Simulation summary

[r²SCAN+D4] InGaAl4N3P3 in Cm, -3% uniaxial strain along [100]: calculated band gap = 0.87 eV
[HSE06 hybrid DFT] Sn3Te5Se in R3: calculated band gap = 0.00 eV
[GW (G0W0 from r²SCAN)] TeS2 in C2: calculated band gap = 1.83 eV
[PET-MAD-S 1.6 (machine-learned potential)] Ti2Ir2Rh3Pt in Fmmm: vt (polycrystal) = 3.186 km/s, θD from the mean sound velocity = 434.2 K
[optB88-vdW] Mg2Cd2S3Se in Cm: me* = 0.19 m_0
[rev-vdW-DF2] Mg2LaHgP3 in P63/mmc, +2.4% uniaxial strain along [11-20]: calculated band gap = 0.00 eV
[MACE-MPA-0+D3(BJ) (machine-learned potential)] Be2AuGaSe4 in I-42m: compression modulus = 73 GPa
[DD-RSH-CAM+SOC] ordered GaSe0.5S0.5 in R3m, +1% uniaxial strain along [1-100], other dimensions held: calculated smallest direct gap = 2.292 eV
[r2SCAN meta-GGA] SrSi2-type BaSi2, -2.4% biaxial strain in the (001) plane: energy relative to the unstrained structure = 9.636 meV atom⁻¹, ⟨σ∥⟩ (tension positive) = -2.574 GPa
[r2SCAN meta-GGA] ScGaZnO4 in R3m, -0.75% biaxial strain in the (0001) plane: strain component in the direction normal to (0001) = 0.684 %
[DFT (PBEsol)] GeSn4S5 in R-3m: wavenumber of the lowest-lying optical phonon at the Brillouin zone centre (negative if imaginary) = -50.23 cm^-1
[N12] YPt2Zn in P4/mmm: wavenumber of the lowest-lying optical phonon at the Brillouin zone centre (negative if imaginary) = 54.59 cm^-1
[PET-OMat-S (machine-learned potential)] Mg2IrAl3 in P63/mmc: isotropic shear modulus μ (Hill approximation) = 45.18 GPa, VRH Young's modulus = 117.9 GPa, C11 = 147.8 GPa, C12 = 75.32 GPa, C13 = 67.85 GPa, C33 = 189.8 GPa
[r2SCAN meta-GGA] LuNi in Pm-3m: theoretical density = 11.06 g/cc, avg. NN distance rNN = 2.835 Å, a-axis length = 3.273 Å, mean bond length between the Lu site and its 8 nearest neighbours = 2.835 Å
[AM05] TiVRu2 in P4/mmm (remark: doubtful: it includes the strain energy of another functional's geometry): energy of mixing ΔE_mix (reference states: VRu and TiRu, both in space group Pm-3m) = 7.771 meV atom⁻¹
[DFT (PBEsol)] BeHg3S4 in I-42m: hole effective mass (harmonic mean over directions) = 0.163 m_0, isotropic shear modulus μ (Hill approximation) = 23.01 GPa, VRH Young's modulus = 62.04 GPa, C11 = 87.79 GPa, C12 = 58.91 GPa
[DFT (PBEsol)] WC-type ZrS in P-6m2 (remark: without LO-TO splitting): highest optical phonon frequency at Γ = 330 cm^-1
[DFT-LDA] SnPbGe3Si3 in Pm: atomic volume = 24.7 Å3/atom
[DFT-LDA] ZrNbTa2Ge2 in P4mm: density of electronic states g(E) within roughly 0.2 eV on either side of the Fermi level = 0.426 states/eV per atom
[DFT (PBEsol)] Cu2FeCl4 in I-42m: vt (polycrystal) = 1.647 km/s, θD from the mean sound velocity = 199.4 K
[SCAN+rVV10] Mn2InGe in P4/mmm (remark: doubtful: it relaxed to a cell whose proportions differ from the given one's by over 8%): density of electronic states g(E) within roughly 0.2 eV on either side of the Fermi level = 0.634 states/eV per atom, average band velocity magnitude at EF = 4.290 10⁵ m/s, electron spin polarization in an energy window around EF = -38.87 %, maximum atom-resolved spin moment = 3.476 μB
[PBEsol+SOC] 1T-VS2 in P-3m1: density of electronic states g(E) within roughly 0.2 eV on either side of the Fermi level = 0.620 states/eV per atom, maximum atom-resolved spin moment = 0.539 μB, largest single-atom μ_orb (magnitude) = 0.006 μB
[HSE06 hybrid DFT] Zr4BiAs3Se4 in Cm: calculated band gap = 0.00 eV
[PET-OMAD-S (machine-learned potential)] TaW in Fd-3m: aggregate compressional wave velocity VP = 4.203 km/s, vt (polycrystal) = 1.915 km/s, θD from the mean sound velocity = 252.4 K
[r2SCAN meta-GGA] Ga2Al2N3As in P3m1, +2% biaxial strain in the (0001) plane: wavenumber of the lowest-lying optical phonon at the Brillouin zone centre (negative if imaginary) = 68.84 cm^-1
[HSE06 hybrid DFT] KNa2Au3SbP in R3m, +1.6% biaxial strain in the (0001) plane: calculated band gap = 0.94 eV
[r2SCAN meta-GGA] VPt2Ag in P4/mmm: wavenumber of the lowest-lying optical phonon at the Brillouin zone centre (negative if imaginary) = 82.09 cm^-1
[LAK] HgZn3SSe3 in P3m1: calculated smallest direct gap = 0.963 eV
[DFT-LDA] Ca2AuP in Fm-3m: calculated band gap = 0.29 eV
[PET-OMAD-S (machine-learned potential)] ZrSnO4 in C2/c: E − E(I-4m2) = -36.75 meV atom⁻¹
[SevenNet-l3i5 (machine-learned potential)] HfCuNiAl in F-43m: compression modulus = 118 GPa
[HSE06 hybrid DFT] Ca2CuO3 in Immm, -3% uniaxial strain along [100]: atomic volume = 12.2 Å3/atom; vs observed: unstrained Ca2CuO3 (Immm): volume 12.56 Å³/atom (diffraction)